With BEEF-vdW, we obtain for Si$_{2}$CGe (#42) an enthalpy of formation of 0.36 eV per atom.

Calculations on Sr$_{2}$GaNbO$_{6}$ (#87) with HSE06 yield an enthalpy of formation of -2.79 eV per atom.

Calculations on NiAgIn$_{4}$ (#123) with rMS-RPBEl yield an enthalpy of formation of -0.10 eV per atom.

In experiments on Cu3AsSe4 (I-42m), the formation enthalpy is -150 kJ/mol (at 298 K, by electromotive force measurements). With PBEsol, we obtain for Cu$_{3}$AsSe$_{4}$ (#121) an enthalpy of formation of -0.13 eV per atom.

Calculations on eta-Ti3N2 (R-3m) with r2SCAN+rVV10 yield an enthalpy of formation of -1.38 eV per atom.

Calculations on TaHfRu$_{6}$ (#123) with BEEF-vdW yield an enthalpy of formation of -0.21 eV per atom.

Calculations on MgScIrPt (F-43m) with r2SCAN yield an enthalpy of formation of -0.98 eV per atom.

Calculations on Y$_{4}$NO$_{3}$ (#221) with r2SCAN yield an enthalpy of formation of -2.81 eV per atom.

With r2SCAN, we obtain for CrRu3 (Pm-3m) an enthalpy of formation of 0.18 eV per atom.

Calculations on CsLiCdTeSe (#20) with r2SCAN yield an enthalpy of formation of -1.16 eV per atom.

Calculations on Zn4TeS3 (Pm) with r2SCAN (remark: doubtful: it includes the strain energy of another functional's geometry) yield an enthalpy of formation of -0.78 eV per atom.

Calculations on BaCu$_{2}$SiSe$_{2}$Te$_{2}$ (#5) with PET-MAD-S 1.6 (machine-learned potential) yield an enthalpy of formation of -0.73 eV per atom.

Calculations on Cu$_{2}$HgSnS$_{2}$Se$_{2}$ (#5) with r2SCAN yield an enthalpy of formation of -0.37 eV per atom.

With r2SCAN+rVV10, we obtain for HgPbF$_{6}$ (#148) an enthalpy of formation of -1.93 eV per atom.

With r2SCAN+rVV10+SOC, we obtain for Ba2AuCuAl6 (R-3m) an enthalpy of formation of -0.29 eV per atom.

With RPA@r2SCAN, we obtain for RbMgTlF$_{4}$ (#107) an enthalpy of formation of -3.02 eV per atom.